Calculated properties

| Formula | Space group | System | Method | Volume [Å³ per atom] | observed |
|---|---|---|---|---|---|
| γ-FeO(OH) | Cmc2_1, No. 36 | - | r2SCAN+U+rVV10 | 9.2 | volume = 9.31 Å³/atom (diffraction) |
| RbBaMg3As3 | P4/nmm, No. 129 | - | r2SCAN+rVV10 | 26.4 | - |
| Na2Mg3Cl8 | R-3m, No. 166 | - | r2SCAN+rVV10 | 22.9 | - |
| Sc2C | P-3m1, No. 164 | - | r2SCAN meta-GGA | 18.1 | - |
| Ag9Te | P3 | no spin | r2SCAN+rVV10 | 19.2 | - |
| LiCu2TaTe4 | P-42m, No. 111 | - | r2SCAN+rVV10 | 26.9 | - |
| K2GeO3 | Cmc2_1, No. 36 | - | r2SCAN+U | 18.1 | - |
| Sr5Sb3Cl | P6_3/mcm, No. 193 | - | DFT (PBE) | 33.4 | - |